{"compound": "cubic perovskite SrTiO3", "system": "shear strain of +2.25% between the [110] and [001] directions", "method": "r2SCAN+D3(BJ)-ATM", "remark": "without LO-TO splitting", "highest Γ-point phonon frequency [1/cm]": 550, "experiment": "unstrained SrTiO3 (cubic perovskite, Pm-3m): highest zone-centre phonon = 546 cm⁻¹ (earlier experimental reports)"}
{"compound": "V-Pd compound V5Pd", "space_group": "Cmmm, no. 65", "system": "uniaxial ε_[001] = -2.25%, ε_⊥ = 0", "method": "r²SCAN", "density of states N(E) averaged over approximately E_F ± 0.2 eV [states/eV per atom]": 0.818, "E_strain [meV per atom]": 6.528, "σ (uniaxial, tension positive) [GPa]": -7.392}